Compound, Symmetry, System, Theory, Remark, Highest zone-center phonon [cm⁻¹], measured
ε-InSe, P-6m2, -0.8% biaxial strain in the (0001) plane, PET-OMAD-S+D3(BJ) (machine-learned potential), without LO-TO splitting, 233, unstrained InSe (P-6m2): highest zone-centre phonon = 226 cm⁻¹ (Raman scattering)
trigonal YSc5N6, "P-3m1, #164", -, PET-OMAD-S (machine-learned potential), without LO-TO splitting, 649, -
cubic ErReAg4, "F-43m, #216", -, PET-OMat-S (machine-learned potential), without LO-TO splitting, 271, -
orthorhombic In3Na5O4, "Cmmm, #65", -, MACE-MPA-0 (machine-learned potential), without LO-TO splitting, 387, -